DFT results

Q: What does GGA-PBE give for TiSiO4 in C2 (remark: doubtful)?
A: The hole conductivity effective mass (directional harmonic mean) is 1.722 mₑ.

Q: What does MACE-MPA-0 (machine-learned potential) give for SnW2SiO8 in Imm2?
A: The G_VRH is 85.41 GPa, the VRH Young's modulus is 224.8 GPa, the νH is 0.316, the longitudinal sound velocity vl (polycrystalline) is 6.377 km/s, the shear sound speed (polycrystalline) is 3.308 km/s and the θD^el is 489.9 K.

Task: estimate the rev-vdW-DF2 result for boron arsenide (BAs) in No. 194 (+4.5% uniaxial deformation along [11-20]).
Answer: lattice parameter along the a axis 3.400 angstrom, mass per unit volume 3.735 g/cc, mean nearest-neighbour distance 1.960 angstrom, smallest first-neighbour distance of arsenic 1.960 angstrom, maximum distance from As to its first-shell neighbors 2.007 angstrom and average strain perpendicular to the loading direction -0.736 %
As measured, unstrained BAs (F-43m) has a density of 5.22 g/cm³.

Task: estimate the r²SCAN result for In5Th3 in No. 63.
Answer: mass per unit volume 9.492 g/cc, mean nearest-neighbour distance 3.094 angstrom, lattice parameter along the a axis 10.30 angstrom, unit-cell edge length b 8.288 angstrom, c lattice constant 10.41 angstrom and first-shell ⟨d⟩ at the In site 3.291 angstrom

Q: What does r²SCAN+rVV10 give for B2 CuPd in No. 221?
A: The νH is 0.365.

Q: What does GGA-PBEsol give for Zn2TeS in No. 123?
A: The density of states N(E) averaged over approximately EF ± 0.2 eV is 0.310 states/eV per atom and the mean carrier speed at the Fermi energy is 5.602 10⁵ m/s.

Task: estimate the PET-OMAD-S (machine-learned potential) result for Ge5SiN8 in No. 82.
Answer: ΔEf -0.32 eV atom⁻¹

Task: estimate the r²SCAN result for cadmium metastannate (CdSnO3) in No. 12.
Answer: lattice parameter along the a axis 12.10 angstrom, unit-cell edge length b 3.256 angstrom, c lattice constant 7.271 angstrom, mass per unit volume 6.766 g/cc, mean nearest-neighbour distance 2.055 angstrom and β (conventional cell) 106.9 °
Measurements on CdSnO3 (perovskite type, Pnma) find a density of 7.615 g/cm³ (X-ray cell volume).

Task: estimate the r²SCAN result for Ga2BaH2 in No. 164 (+1.5% uniaxial deformation along [0001]).
Answer: lowest optical-branch frequency at the BZ center (negative for an imaginary mode) 94.88 1/cm

Task: estimate the GGA-PBE result for a 2D slab of Sb2SeTe2 (in-plane strain: +3%, biaxial).
Answer: lowest optical-branch frequency at the BZ center (negative for an imaginary mode) 39.76 1/cm

Task: estimate the GGA-PBEsol result for SnGe3O8 in C2/m (-0.5% uniaxial strain along [001]).
Answer: hole conductivity effective mass (directional harmonic mean) 1.286 mₑ

Task: estimate the GGA-PBE result for GaIn7 in No. 65.
Answer: lattice parameter along the a axis 6.470 angstrom, unit-cell edge length b 9.749 angstrom, c lattice constant 6.706 angstrom, mass per unit volume 6.857 g/cc, mean nearest-neighbour distance 3.235 angstrom and smallest first-neighbour distance of indium 3.235 angstrom

Q: What does PET-MAD-S 1.6 (machine-learned potential) give for wurtzite zinc oxide (+1.5% [11-20]/[0001] shear strain)?
A: The energy difference ΔE with respect to the unstrained lattice is 0.319 meV per atom and the tangential stress is 0.566 GPa.

Q: What does GGA-PBEsol give for PtSnTe4 in No. 10 (-2.4% uniaxial deformation along [010])?
A: The lattice parameter along the a axis is 5.472 angstrom, the unit-cell edge length b is 4.031 angstrom, the c lattice constant is 7.289 angstrom, the mass per unit volume is 8.515 g/cc, the mean nearest-neighbour distance is 2.756 angstrom and the smallest first-neighbour distance of tellurium is 2.704 angstrom.

Q: What does HSE06@PBE give for Zr3Si3N8 in No. 5?
A: The calculated minimum direct band gap is 2.851 eV.

Task: estimate the r²SCAN result for InYBa2Se5 in No. 36 ((001) in-plane biaxial strain of +1%).
Answer: calculated band gap 1.58 eV
In experiments on unstrained InYBa2Se5 (Cmc21), the band gap is 2.31 eV (powder, diffuse reflectance).

Q: What does PBE+D3(BJ) give for B2NP in Cm?
A: The B0 is 193 GPa.

Q: What does GGA-PBEsol give for AuPt in No. 123 ((110) in-plane biaxial strain of +1%)?
A: The lowest optical-branch frequency at the BZ center (negative for an imaginary mode) is 97.53 1/cm.

Q: What does GW (G₀W₀@PBE) give for ZnTe in F-43m?
A: The calculated band gap is 2.07 eV.
As measured, it has a band gap of 2.26 eV (298 K).

Task: estimate the PBE+U result for VCuLa4O8 in No. 65.
Answer: ΔEf -3.13 eV atom⁻¹

Q: What does PET-OMat-S+D3(BJ) (machine-learned potential) give for HgCdCl4 in No. 115?
A: The mean atomic volume is 26.3 Å^3/atom.

Q: What does GGA-PBE give for SnSiO4 in No. 65 (keeping the SnGeO4 lattice)?
A: The B0 is 141 GPa.

Q: What does GGA-PBEsol give for ZrTiSr2O6 in No. 123 (keeping the Sr2HfZrO6 lattice)?
A: The mean nearest-neighbour distance is 2.178 angstrom and the average Ti-site bond length (6 nearest neighbors) is 2.023 angstrom.

Q: What does GGA-PBE give for TiSnS4 in Cmmm?
A: The mean atomic volume is 22.3 Å^3/atom.

Q: What does GGA-PBEsol give for pyrite-type ruthenium disulfide in No. 205?
A: The mass per unit volume is 6.317 g/cc, the mean nearest-neighbour distance is 2.242 angstrom, the lattice parameter along the a axis is 5.580 angstrom and the average Ru-site bond length (6 nearest neighbors) is 2.335 angstrom.
In experiments on it, the density is 6.248 g/cm³ (laurite, X-ray density) and a = 5.58 Å (pyrite).

Task: estimate the GGA-PBEsol result for Ta3NbO10 in Amm2 (at 3 GPa).
Answer: lowest optical-branch frequency at the BZ center (negative for an imaginary mode) 35.40 1/cm

Q: What does GGA-PBE give for Al2PAs in No. 6 (+0.8% uniaxial deformation along [010]) (remark: without LO-TO splitting)?
A: The highest optical phonon frequency at Γ is 419 1/cm.

Task: estimate the GGA-PBE result for TaZrSe2Te2 in No. 10.
Answer: ΔEf -0.83 eV atom⁻¹

Q: What does GGA-PBE give for titanium disilicide (TiSi2) in No. 225 (remark: doubtful: the cell is unstable against strain in DFT)?
A: The single-crystal elastic constant C11 is 8.08 GPa, the single-crystal elastic constant C12 is 127.6 GPa and the single-crystal elastic constant C44 is -34.29 GPa.

Q: What does PET-OMat-S (machine-learned potential) give for TiHf3N4 in No. 25 (-1.5% uniaxial deformation along [001])?
A: The mean atomic volume is 11.1 Å^3/atom.

Task: estimate the r²SCAN result for LuYAl2O6 in R32 (at 1.5 GPa).
Answer: calculated band gap 5.91 eV

Task: estimate the r²SCAN result for NbLi3S4 in No. 215 (keeping the Li3CrS4 lattice).
Answer: calculated band gap 3.06 eV